First-principles data

crystal, symmetry, system, functional, remark, result, lab value
BaTiO3, Amm2, "Ni substituting for Ti, 1 in 8", HSE06 hybrid DFT, doubtful, calculated maximum bandgap in the neighbourhood of the Fermi energy 2.000 eV, "BaTiO3 (perovskite): band gap = 3.2 eV (approximate, undoped)"
Cd2SSe, Pm, "Li_i^{×}, supercell of 24 atoms", HSE06 hybrid DFT, -, calculated maximum bandgap in the neighbourhood of the Fermi energy 1.575 eV; calculated E_LUMO − E_HOMO 0.000 eV, -
clinopyroxene magnesium metagermanate, -, "Si_Ge, 1-in-8 replacement", RS-DDH, -, calculated maximum bandgap in the neighbourhood of the Fermi energy 6.147 eV; calculated E_LUMO − E_HOMO 6.147 eV, "undoped MgGeO3 (Pbca): optical gap = 5.68 eV (polycrystal, 295 K, diffuse reflectance)"
Ni5Ba6O15, R32, "Ge_Ni (site 3 of 3), 1-in-5 replacement", sX-LDA, doubtful, calculated maximum bandgap in the neighbourhood of the Fermi energy 2.265 eV; calculated E_LUMO − E_HOMO 1.770 eV; total spin magnetic moment of the cell 2 μB; highest spin magnetic moment among all atomic sites 1.744 μB, -
VAg3Te4, P-43m, "Bi_Te, x_Bi = 12.5%", r²SCAN+SOC, -, calculated maximum bandgap in the neighbourhood of the Fermi energy 0.220 eV; calculated E_LUMO − E_HOMO 0.000 eV, -
chalcopyrite magnesium silicon phosphide, -, "Nb_Mg, 1-in-10 replacement", HSE06 hybrid DFT, -, calculated maximum bandgap in the neighbourhood of the Fermi energy 0.896 eV; calculated E_LUMO − E_HOMO 0.346 eV; total spin magnetic moment of the cell 1 μB; highest spin magnetic moment among all atomic sites 0.636 μB, undoped MgSiP2 (I-42d): band gap = 2.2 eV
Bi2OS2, Ibam, "As_Bi, 1-in-12 replacement", BEEF-vdW, -, calculated maximum bandgap in the neighbourhood of the Fermi energy 1.720 eV; calculated E_LUMO − E_HOMO 1.720 eV, "Bi2OS2 (P4/nmm): optical gap = 0.99 eV (from a Tauc plot that assumes a direct transition, at an unstated temperature, by diffuse reflectance, on a powder)"
LiKS, P63/mmc, "Bi_S, 1-in-8 replacement", DD-PBE0, -, calculated maximum bandgap in the neighbourhood of the Fermi energy 1.851 eV; calculated E_LUMO − E_HOMO 0.000 eV; total spin magnetic moment of the cell 1 μB; highest spin magnetic moment among all atomic sites 0.383 μB, -